Simulation summary

r²SCAN+rVV10 gives tetragonal Fr$_{2}$AuO$_{2}$ in I4/mmm, tetragonal a theoretical band gap with SOC of 0.00 eV.

r2SCAN gives tetragonal RhIr$_{2}$Cu in P4mm, tetragonal a theoretical band gap with SOC of 0.00 eV.

r²SCAN+rVV10 gives cubic Ag$_{6}$Cu$_{6}$Sb$_{4}$TeSe$_{12}$ in I-43m, cubic a theoretical band gap with SOC of 0.00 eV.

r2SCAN gives Th2CoAu in P21/m a theoretical band gap with SOC of 0.00 eV.

r2SCAN gives orthorhombic HfMoAl in Amm2, orthorhombic a theoretical band gap with SOC of 0.00 eV.

r2SCAN gives orthorhombic CaAu$_{2}$Al in Pnma, orthorhombic a theoretical band gap with SOC of 0.00 eV.

HSE06 gives Sn3SeS2 in C2/c a theoretical band gap with SOC of 0.12 eV.

HSE06 predicts that cubic Rb$_{4}$MgCd$_{3}$Cl$_{12}$ in Im-3m, cubic has a theoretical band gap with SOC of 3.65 eV.

HSE06 predicts that HfZrP2S2 in Imm2 has a theoretical band gap with SOC of 0.00 eV.

r2SCAN predicts that orthorhombic ScAuZn in Immm, orthorhombic has a theoretical band gap with SOC of 0.00 eV.

HSE06 gives tetragonal Ba$_{2}$Pd$_{4}$Bi$_{3}$Sb in P-4m2, tetragonal a theoretical band gap with SOC of 0.00 eV.

HSE06 predicts that AuAg$_3$Te$_2$ in P$\bar{1}$ has a theoretical band gap with SOC of 0.00 eV. In the lab, AuAg3Te2 (cubic petzite, I4132) shows a band gap of 0.58 eV (powder, 300 K, UV-Vis-NIR diffuse reflectance).

r2SCAN gives Fe4Pt15Cu in P4/mmm a theoretical band gap with SOC of 0.00 eV.

r2SCAN predicts that PdPt2Ga6 in P-3m1 has a theoretical band gap with SOC of 0.00 eV.

HSE06 gives rhombohedral Sb$_{16}$Se$_{3}$ in R-3m, rhombohedral a theoretical band gap with SOC of 0.00 eV.

r2SCAN predicts that tetragonal Ca$_{2}$MgAuN in P4/mmm, tetragonal has a theoretical band gap with SOC of 0.00 eV.

r2SCAN gives monoclinic gold monoselenide in C2/c, monoclinic a theoretical band gap with SOC of 0.00 eV. Experimentally, AuSe (β, C2/m) has a band gap of 0.7 eV (bulk).

r²SCAN+rVV10 gives orthorhombic FrCuAmS$_{3}$ in Cmcm, orthorhombic a theoretical band gap with SOC of 0.00 eV.

r2SCAN predicts that La3RuSn in Pm has a theoretical band gap with SOC of 0.00 eV.

r2SCAN predicts that tetragonal ordered Au$_{3}$In$_{0.75}$Ga$_{0.25}$ in P4/mmm, tetragonal has a theoretical band gap with SOC of 0.00 eV.

r2SCAN predicts that Y6CoIr in Pmc21 has a theoretical band gap with SOC of 0.00 eV.

r2SCAN gives orthorhombic La$_{4}$Mg$_{5}$Sn$_{6}$ in Cmc2$_{1}$, orthorhombic a theoretical band gap with SOC of 0.00 eV.

HSE06 predicts that monoclinic Pt$_{5}$Te$_{4}$ in P2$_{1}$/c, monoclinic has a theoretical band gap with SOC of 0.00 eV.

r2SCAN predicts that rhombohedral Mg$_{2}$Pd$_{4}$InSb in R-3m, rhombohedral has a theoretical band gap with SOC of 0.00 eV.

r2SCAN predicts that tetragonal Sc$_{5}$Ni$_{2}$PtIn$_{2}$ in P4/mbm, tetragonal has a theoretical band gap with SOC of 0.00 eV.

r2SCAN gives monoclinic ZrTa$_{2}$Nb$_{6}$ in C2/m, monoclinic a theoretical band gap with SOC of 0.00 eV.

r2SCAN gives tetragonal Hf$_{2}$NbSn in P4/mmm, tetragonal a theoretical band gap with SOC of 0.00 eV.

r2SCAN gives hexagonal ThRhP in P6$_{3}$/mmc, hexagonal a theoretical band gap with SOC of 0.00 eV.

HSE06 predicts that ikunolite (Bi4S3) in R-3m has a theoretical band gap with SOC of 0.00 eV.

r2SCAN gives hexagonal YbRh$_{6}$As$_{4}$ in P-6m2, hexagonal a theoretical band gap with SOC of 0.00 eV.

HSE06 predicts that rhombohedral TiP$_{3}$TeO$_{12}$ in R3c, rhombohedral has a theoretical band gap with SOC of 0.00 eV.

r2SCAN predicts that tetragonal Ce$_{2}$SnH$_{2}$ in I4/mmm, tetragonal has a theoretical band gap with SOC of 0.00 eV.